DFT results

According to HSE03, a substitutional Ag impurity at the Cu site (Ag$_{Cu}$) in CuMnO$_2$ [#2] (1 out of 8) has a computed largest gap near E$_F$ of 1.780 eV, a computed HOMO-LUMO energy gap ΔE$_{HL}$ of 1.780 eV, a total magnetic moment per cell of 0.000 Bohr magnetons and a maximum site-projected spin moment of 3.734 Bohr magnetons.

According to GGA-PBEsol, a neutral Si-on-Ge antisite (Si$_{Ge}$) (site 1 of 2) in ordered Ge$_{0.75}$Si$_{0.25}$O$_2$ [#65] (24-atom simulation cell) has a computed largest gap near E$_F$ of 1.863 eV and a computed HOMO-LUMO energy gap ΔE$_{HL}$ of 1.863 eV.

At the GGA-PBEsol level, a neutral Mo monovacancy (V$_{Mo}$) in ordered W$_{0.5}$Mo$_{0.5}$O$_2$ [#187] (24-atom simulation cell) shows a computed largest gap near E$_F$ of 0.397 eV and a computed HOMO-LUMO energy gap ΔE$_{HL}$ of 0.000 eV.

According to HSE06@PBE, a neutral Zr-on-Hf antisite (Zr$_{Hf}$) (site 2 of 2) in ordered Hf$_{0.75}$Zr$_{0.25}$O$_2$ [#38] (24-atom simulation cell) has a computed largest gap near E$_F$ of 6.337 eV and a computed HOMO-LUMO energy gap ΔE$_{HL}$ of 6.337 eV.

At the HSEsol level, ordered Hf$_{0.5}$Ti$_{0.5}$O$_2$ [#12] shows a computed largest gap near E$_F$ of 4.736 eV and a computed HOMO-LUMO energy gap ΔE$_{HL}$ of 4.736 eV. Experimentally, Hf0.5Ti0.5O2 (orthorhombic, Pbcn) has an optical gap of 3.42 eV (film, as deposited, indirect allowed transition, XPS Hf:Ti 0.48:0.52, optical absorption).

At the HSE level, a sheet of BiInSe3 shows a computed largest gap near E$_F$ of 1.187 eV and a computed HOMO-LUMO energy gap ΔE$_{HL}$ of 1.187 eV.

At the GGA-PBEsol level, a substitutional Ga impurity at the Zn site (Ga$_{Zn}$) in ordered Mg$_{0.5}$Zn$_{0.5}$O [#166] (1 out of 7) shows a computed largest gap near E$_F$ of 2.116 eV and a computed HOMO-LUMO energy gap ΔE$_{HL}$ of 0.000 eV. Experimentally, Mg0.5Zn0.5O (alloy) has a band gap of 4.5 eV (film).

At the HSE06@PBE level, a substitutional C atom (C$_{Si}$) in Si [#166] ((111)-oriented, in-plane biaxial strain of +1%, 1 of 32 sites doped) shows a computed largest gap near E$_F$ of 0.919 eV and a computed HOMO-LUMO energy gap ΔE$_{HL}$ of 0.919 eV. When undoped Si (diamond structure, Fd-3m) is measured, the band gap is 1.12 eV.

At the HSE06@PBE level, a neutral Al-on-Ga antisite (Al$_{Ga}$) (site 2 of 3) in ordered Ga$_{0.5}$Al$_{0.5}$N [#156] (48-atom simulation cell) shows a computed largest gap near E$_F$ of 3.808 eV and a computed HOMO-LUMO energy gap ΔE$_{HL}$ of 3.808 eV.

According to r2SCAN0, a neutral Al vacancy in BiFe2AlO6 [R3] (40-atom cell) (remark: doubtful) has a computed largest gap near E$_F$ of 1.707 eV.

At the HSE06@PBE level, a neutral Se interstitial (Se$_{i}$) in ordered InSe$_{0.5}$S$_{0.5}$ [#187] (biaxially strained by +0.8% in the (0001) plane, cell of 32 atoms) shows a computed largest gap near E$_F$ of 1.097 eV and a computed HOMO-LUMO energy gap ΔE$_{HL}$ of 1.097 eV.

According to r²SCAN, a neutral H interstitial (H$_{i}$) in ordered Si$_{0.125}$Ge$_{0.875}$ [#215] (64-atom simulation cell) has a computed largest gap near E$_F$ of 0.255 eV and a computed HOMO-LUMO energy gap ΔE$_{HL}$ of 0.000 eV.

At the rev-vdW-DF2 level, ordered GeS$_{0.5}$Te$_{0.5}$ [#160] shows a computed largest gap near E$_F$ of 0.566 eV and a computed HOMO-LUMO energy gap ΔE$_{HL}$ of 0.566 eV.

At the DFT-LDA level, a substitutional Pb impurity at the Ga site (Pb$_{Ga}$) in ordered In$_{0.5}$Ga$_{0.5}$Se [#160] (14.3% Pb-doped) shows a computed largest gap near E$_F$ of 0.302 eV and a computed HOMO-LUMO energy gap ΔE$_{HL}$ of 0.000 eV.

According to GGA-PBE, Se substituting for N (site 2 of 8) in Ge5SiN8 [Pm] (1 in 16) has a computed largest gap near E$_F$ of 1.542 eV and a computed HOMO-LUMO energy gap ΔE$_{HL}$ of 0.000 eV.

According to PBE+D3, rutile-type MgF$_2$ (+1.5% biaxial strain in the (001) plane) has a computed largest gap near E$_F$ of 6.778 eV and a computed HOMO-LUMO energy gap ΔE$_{HL}$ of 6.778 eV. When unstrained MgF2 (P42/mnm) is measured, the band gap is 12.4 eV (reflectance).

At the HSE level, beta-H$_2$NiO$_2$ (+0.75% biaxial strain in the (0001) plane) shows a computed largest gap near E$_F$ of 4.636 eV, a computed HOMO-LUMO energy gap ΔE$_{HL}$ of 4.636 eV and a maximum site-projected spin moment of 1.734 Bohr magnetons. As measured, H2NiO2 (P-3m1) has an optical gap of 3.7 eV (approximate, p-type, discharged electrode material, optical absorption). As measured, unstrained H2NiO2 (beta, brucite type, P-3m1) has an ordered moment of 2 μB (powder, for Ni, neutron diffraction).

According to HSE, a substitutional Sb impurity at the Mg site (Sb$_{Mg}$) in MgTe [#139] (12.5% Sb doping, +1.5% biaxial strain in the (001) plane) has a computed largest gap near E$_F$ of 0.574 eV and a computed HOMO-LUMO energy gap ΔE$_{HL}$ of 0.000 eV. When undoped MgTe (phase not stated) is measured, the band gap is 3.5 eV (approximate).

According to HSE, a neutral In-on-Ga antisite (In$_{Ga}$) in InGaAlAs$_3$ [#156] (24-atom simulation cell) has a computed largest gap near E$_F$ of 0.954 eV and a computed HOMO-LUMO energy gap ΔE$_{HL}$ of 0.954 eV.

According to HSEsol, NiCO$_3$ [#167] has a computed largest gap near E$_F$ of 5.188 eV, a computed HOMO-LUMO energy gap ΔE$_{HL}$ of 5.188 eV and a maximum site-projected spin moment of 1.732 Bohr magnetons. Experiment gives it an ordered moment of 1.9 μB (for Ni, at 4.5 K, by neutron diffraction, on a powder).

At the rSCAN level, a substitutional Sb impurity at the Si site (Sb$_{Si}$) in ordered Si$_{0.5}$Ge$_{0.5}$ [#51] (1 out of 16) shows a computed largest gap near E$_F$ of 0.579 eV and a computed HOMO-LUMO energy gap ΔE$_{HL}$ of 0.000 eV. When Si0.5Ge0.5 (alloy, amorphous) is measured, the optical gap is 1.43 eV (film, hydrogenated a-Si,Ge:H, about 50 at.% Ge, magnetron sputtered, Tauc plot).

According to r²SCAN, ordered CdSe$_{0.5}$Te$_{0.5}$ [#156] has a computed largest gap near E$_F$ of 0.623 eV and a computed HOMO-LUMO energy gap ΔE$_{HL}$ of 0.623 eV.

At the HSE06@PBE level, TaNbO5 [Pm] shows a computed largest gap near E$_F$ of 3.638 eV and a computed HOMO-LUMO energy gap ΔE$_{HL}$ of 3.638 eV.

At the r²SCAN level, CsIO$_3$ [#160] shows a computed largest gap near E$_F$ of 3.505 eV and a computed HOMO-LUMO energy gap ΔE$_{HL}$ of 3.505 eV. In the lab, it shows a band gap of 4.2 eV (powder).

According to PBE0@PBE, a neutral Cd-on-Zn antisite (Cd$_{Zn}$) in ordered Cd$_{0.5}$Zn$_{0.5}$S [#156] (36-atom simulation cell) has a computed largest gap near E$_F$ of 3.292 eV and a computed HOMO-LUMO energy gap ΔE$_{HL}$ of 3.292 eV.

According to HSE06@PBE, a neutral Hf interstitial (Hf$_{i}$) in HfO$_2$ [#137] (24-atom simulation cell) has a computed largest gap near E$_F$ of 3.533 eV and a computed HOMO-LUMO energy gap ΔE$_{HL}$ of 1.258 eV. As measured, undoped HfO2 (amorphous) has a band gap of 5.7 eV (electron energy loss spectroscopy).

At the GFN1-xTB (tight binding) level, a neutral Zr interstitial in ZrS2 [P21/c] (24-atom cell) shows a computed largest gap near E$_F$ of 0.770 eV and a computed HOMO-LUMO energy gap ΔE$_{HL}$ of 0.000 eV. Experimentally, ZrS2 (P-3m1) has a band gap of 1.68 eV (n-type).

At the HSE level, V substituting for W (site 1 of 2) in SrCaW2O8 [I-4] (1 in 4) shows a computed largest gap near E$_F$ of 3.743 eV, a computed HOMO-LUMO energy gap ΔE$_{HL}$ of 0.741 eV, a total magnetic moment per cell of 1 Bohr magnetons and a maximum site-projected spin moment of 0.254 Bohr magnetons.

According to HSEsol, ordered Zr$_{0.5}$Ti$_{0.5}$O$_2$ [#26] has a computed largest gap near E$_F$ of 4.346 eV and a computed HOMO-LUMO energy gap ΔE$_{HL}$ of 4.346 eV. Experiment gives Zr0.5Ti0.5O2 (alloy, Pbcn) a band gap of 3.65 eV (diffuse reflectance at room temperature).

According to GGA-PBE, Ba2AlTaO6 [Fm-3m] has a computed largest gap near E$_F$ of 3.643 eV and a computed HOMO-LUMO energy gap ΔE$_{HL}$ of 3.643 eV.

At the r2SCAN+D3(BJ) level, K$_2$WO$_4$ [#12] shows a computed largest gap near E$_F$ of 5.240 eV and a computed HOMO-LUMO energy gap ΔE$_{HL}$ of 5.240 eV.

At the WC level, a neutral N vacancy (next to 1 Al, 1 Ga and 2 In) in InGa3Al2N6 [Cm] (36-atom cell) shows a computed largest gap near E$_F$ of 2.199 eV and a computed HOMO-LUMO energy gap ΔE$_{HL}$ of 0.000 eV.